DFT results

formula	symmetry	system	expt.	functional	remark	result
NaTiWO₄	No. 156	freestanding sheet, 1 layer thick	-	r2SCAN+D3(BJ)	-	density of electronic states g(E) within roughly 0.2 eV on either side of the Fermi level 0.417 states/eV per atom; spin polarisation in the vicinity of the Fermi level 42.39 %; maximum local spin moment 0.372 μ_B
Re₂C	No. 194	neutral hydrogen interstitial (Hᵢ), C-rich case, periodic cell with 24 atoms	-	PBE	-	formation energy 0.63 eV
PtCu3	Pm-3m	Zn substituting for Pt, 1 in 8	-	SevenNet-l3i5 (machine-learned potential)	-	substitution energy 0.43 eV
AlBP₂	No. 26	-	-	PBE+D3(BJ)	-	effective mass of electrons 0.37 m_0
Li₄Cl₃F	No. 221	-	-	PBE	-	crystal density 2.090 g cm⁻³; ⟨dNN⟩ 2.477 Å; cell length a 4.955 Å; mean F–neighbor distance (6 nearest neighbors) 2.477 Å; mean Cl–neighbor distance (6 nearest neighbors) 2.477 Å
HfReS2Te2	Imm2	(110) surface, 5.3 Å film	-	WC	-	E_vac − E_VBM 5.04 eV
ScGa₃O₆	No. 146	-	-	r²SCAN	-	effective mass of electrons 0.33 m_0
ullmannite-type NiSbSe	-	-	a = 6.087 Å (diffraction)	PBEsol	-	cell length a 6.028 Å; crystal density 7.867 g cm⁻³; ⟨dNN⟩ 2.476 Å; minimum atomic pair distance r_min 2.440 Å
RDP	No. 11	-	RbH2PO4 (I-42d): formation enthalpy = -1569.7 kJ/mol, or -2.0336 eV/atom (298 K)	revPBE	doubtful: it includes the strain energy of another functional's geometry	E_form -1.72 eV per atom
TaSi₃C₄	No. 156	-	-	PBEsol	-	cell length a 3.150 Å; c-axis length 10.56 Å; crystal density 5.730 g cm⁻³; ⟨dNN⟩ 1.920 Å; mean Ta–neighbor distance (4 nearest neighbors) 2.063 Å
Cd₂HgSe₃	No. 156	neutral cadmium vacancy (V_Cd) (site 2 of 2), 24-atom supercell, referenced to the pure elements	-	MACE-MPA-0 (machine-learned potential)	-	formation energy 2.27 eV
HP3-silicon disulfide	-	neutral sulfur on the silicon site (S_Si), Si-rich case, periodic cell with 24 atoms	-	revTPSS	doubtful: it includes the strain energy of another functional's geometry	formation energy 5.47 eV
(100)-oriented silicon dioxide surface	No. 33	film thickness 12.7 Å	SiO2 (phase not stated): electron affinity = 0.9 eV	PBEsol	-	E_vac − E_CBM 4.53 eV
B₃P₂N	No. 63	freestanding sheet, 1 layer thick	-	rev-vdW-DF2	-	⟨dNN⟩ 1.596 Å; thickness d from the bottommost to the topmost atom 0.000 Å; cell length a 5.166 Å
YSc2N3	P-3m1	neutral Y vacancy, 24-atom cell	-	PBE	-	density of electronic states g(E) within roughly 0.4 eV on either side of the Fermi level 0.352 states/eV per atom
TiVTe₄	No. 10	freestanding sheet, 2L	-	LDA	doubtful	E_vac − EF 4.94 eV
AgYO₂	No. 194	neutral copper interstitial (Cuᵢ), calculated in a cell of 32 atoms	-	PBE	-	calculated largest gap near EF 1.879 eV; calculated HOMO-LUMO energy gap ΔEHL 0.000 eV
(010)-oriented TaAl surface	No. 65	film thickness 19.0 Å	-	r²SCAN	-	E_vac − EF 4.09 eV
Ge₇C	No. 156	-	-	PBEsol	-	θD from elastic constants 361.5 K
beta-tin-type indium(III) antimonide	No. 119	substitutional tin on the antimony site (Sn_Sb), biaxial ε∥ = -0.8% on (001), 25% Sn	-	PBEsol	-	density of electronic states g(E) within roughly 0.4 eV on either side of the Fermi level 0.413 states/eV per atom
(11-20)-oriented ordered Ta₀.₅Nb₀.₅N surface	No. 187	film thickness 7.4 Å	-	PBEsol	-	E_vac − EF 4.11 eV
skippenite (Bi₂Se₂Te)	No. 166	freestanding sheet, 1 layer thick	-	r2SCAN+D3(BJ)	-	cleaving energy 0.32 J/m²
MgO	Fm-3m	(001) surface, 12.8 Å film	bulk MgO (magnesia, Fm-3m): band gap = 7.8 eV	PBE	-	calculated band gap 3.58 eV
chalcopyrite ZnSnP2	I-42d	(110) surface, 3.9 Å film	ZnSnP2 (I-42d): ionisation energy = 5.2 eV	LDA	-	E_vac − E_VBM 5.52 eV
W₂Ag	No. 164	-	-	PBE	-	E_form 0.56 eV per atom
ordered Hf₀.₂Ti₀.₈N	No. 71	-	-	PBE	-	volume 10.1 Å³/atom
ordered PbS₀.₅Se₀.₅	No. 166	-	-	PBEsol	-	cell length a 4.240 Å; c-axis length 20.77 Å; crystal density 8.095 g cm⁻³; ⟨dNN⟩ 2.979 Å; minimum atomic pair distance r_min 2.959 Å
2H-SiC	P63mc	Ga substituting for Si, under -0.75% of biaxial strain in the (0001) plane, 1 in 18	-	PBE+D3	doubtful: it includes the strain energy of another functional's geometry	substitution energy 2.61 eV
ordered Cd₀.₅Zn₀.₅Se	No. 186	substitutional phosphorus on the selenium site (P_Se) (next to 1 Cd and 3 Zn), (0001) biaxial strain ε∥ = -1.5% (ordered-cell indexing), 1 of 16 sublattice sites	-	PBEsol	-	substitution energy 1.73 eV
SiGeN₂O	No. 4	-	-	PBEsol	-	volume 12.9 Å³/atom
zinc-blende GaP	F-43m	(110) surface, 5.8 Å film	bulk GaP (zincblende, F-43m): smallest direct gap = 2.78 eV (300 K, at zone centre)	PBEsol	-	calculated direct band gap 0.797 eV
(11-20)-oriented w-boron nitride surface	No. 186	film thickness 12.8 Å	BN (cubic, F-43m): electron affinity = -0.3 eV	PBE0@PBE	-	E_vac − E_CBM 1.75 eV